When ScZn2SbS5O (P1) is calculated with HSE12, the computed band gap is 1.38 eV.

When AgPtNiZn (I-4m2, No. 119) (fixed MgPtNiZn cell) is calculated with HSE06, the computed band gap is 0.00 eV.

We ran HSE06 on PtPdS4 (P21/c, No. 14) and found that its computed band gap is 1.19 eV.

When VZrCN (I41md, No. 109) is calculated with HSE06, the computed band gap is 0.00 eV.

We ran sX-LDA on Ga5PBi3Sb (Imm2, No. 44) and found that its computed band gap is 0.00 eV.

When InAlP2 (P-4m2, No. 115) (at 2 gigapascals) is calculated with MS0, the computed band gap is 1.94 eV. When Al0.5In0.5P (alloy, F-43m) is measured, the smallest direct gap is 2.61 eV (film, 6e+17 carriers per cm³, p-type cladding layer in laser structure, photoreflectance).

We ran HSE06 on In3As2Sb (P3m1, No. 156) and found that its computed band gap is 0.00 eV.

We ran HSEsol+SOC on V6ZnSb (Pm-3, No. 200) and found that its computed band gap is 0.00 eV.

We ran HSE06 on PdAgO2 (P2/m, No. 10) and found that its computed band gap is 1.33 eV.

We ran PBEsol on InGaN2 (I-42d, No. 122) (+1% (001) biaxial strain) and found that its computed band gap is 0.36 eV. Experimentally, In0.5Ga0.5N (alloy, wurtzite, P63mc) has a band gap of 1.75 eV (film, 295 K, optical absorption).

When Cd3In2GaP3Se3 (Cm, No. 8) is calculated with PBEsol+D3, the computed band gap is 0.45 eV.

We ran HSEsol+SOC on YCu3P (I4mm) and found that its computed band gap is 0.00 eV.